Simulation summary

Formula; Space group; Case; Theory; Remark; Electron affinity χ [eV]; experiment
hexagonal LiMgP(10-10) surface; P-62m; 5.7 Å film; LAK; -; 3.4; -
orthorhombic chromium sulfide bromide (CrSBr); Pmmn; freestanding sheet, 2 layers; rev-vdW-DF2; -; 5.5; -
Sn2S3Se; Cm; sheet, 2 layers; PBE+D3(BJ); doubtful; 5.1; -
trigonal Mg2CaSb2(10-11) surface; P-3m1; 17.7 Å film; HSE06; -; 3.8; -
rhombohedral ordered TiCl1.5Br1.5; R3; freestanding sheet, 1 layer; r2SCAN+rVV10; doubtful; 5.1; -
trirutile magnesium tantalate(001) surface; -; 4.6 Å film; PBE; -; 5.8; -
alpha-SnO; P4/nmm; sheet, 3 layers; r2SCAN+rVV10; -; 3.9; SnO (P4/nmm): electron affinity 3.8 eV (printed film about 4 nm thick, UPS)
monoclinic ordered WSe0.5Te1.5; Pm; freestanding sheet, 1 layer; r2SCAN; doubtful; 4.5; -
orthorhombic ordered W0.5Mo0.5O3; Pmn21; freestanding sheet, 1 layer; r2SCAN0; doubtful; 6.5; -
barite-type barium selenate(100) surface; -; 4.6 Å film; LAK; -; 2.7; -
orthorhombic Zn3SO2(110) surface; Cmc21; 10.4 Å film; PBE; -; 4.7; -
AlN; F-43m; (110) surface, 9.3 Å film; PBEsol+D3(BJ); -; 3.1; AlN (phase not stated): electron affinity 1.9 eV (clean surface, approximate)
monoclinic ordered Cd0.75Zn0.25S0.5Se0.5(010) surface; Cm; 10.4 Å film; r2SCAN; -; 4.2; -
MgBrI; P3m1; sheet, 1 layer; PBE+D3(BJ); doubtful; 2.6; -
orthorhombic tantalum pentoxide (Ta2O5); Cmmm; (010) facet, 19.7 Å film; HSE06@PBE; -; 4.1; Ta2O5 (phase not stated): electron affinity 3.3 eV
rhombohedral AlInZnO4(11-20) surface; R3m; 8.2 Å film; HSE06; -; 3.9; -
trigonal SnGe2SeTe2(11-20) surface; P3m1; 6.3 Å film; LAK; -; 4.1; -
monoclinic BiSbSTe2(010) surface; Cm; 6.3 Å film; PBEsol; -; 4.5; -
trigonal ZrSiC2(11-20) surface; P3m1; 6.6 Å film; PBEsol; doubtful: the cells may differ in a second way, such as a distortion that only some of them made, so their differences needn't come from the stated change; 3.1; -
monoclinic ordered Sb2Se1.5Te1.5; Pm; freestanding sheet, 2 layers; r2SCAN+D3(BJ); -; 4.2; -
trigonal tellurium(0001) surface; P3121; 6.0 Å film; PBEsol+D3; -; 5.2; Te (P3121): electron affinity 4.6 eV
Sb2SeTe2; -; neutral antimony vacancy (V_Sb) in a sheet, 35-atom cell; HSEsol; doubtful; 5.3; -
rhombohedral TiHf2Se6; R-3; freestanding sheet, 1 layer; PBE; -; 5.2; -
monoclinic ordered Sn0.2Ge0.8Se0.4Te0.6(010) surface; Cm; 6.2 Å film; rSCAN; -; 4.3; -
hexagonal indium monotelluride (InTe); P63/mmc; freestanding sheet, 2 layers; PBE+D3(BJ); -; 4.1; -
trigonal AlGa2SbAs2(11-20) surface; P3m1; 4.1 Å film; PBEsol; -; 3.7; -
rock salt sodium bromide(110) surface; Fm-3m; 12.6 Å film; AM05; -; 1.9; NaBr (Fm-3m): electron affinity 0.4 eV (experimental parameter quoted from the review by Poole et al.)
1T-PtSe2; P-3m1; sheet, 2 layers; PBE; -; 4.6; -
ZrSn2Se6; -; sheet; PBEsol; -; 5.6; -
aluminum arsenide (AlAs); -; (110)-oriented film, about 10 Å thick, with P for the outermost As; PBE; -; 4.6; -
tetragonal lanthanum copper oxyselenide (LaCuOSe); P4/nmm; (100) facet, 4.0 Å film; PBEsol; -; 2.9; -
β-germanium nitride(0001) surface; P63/m; 7.8 Å film; WC; -; 5.3; -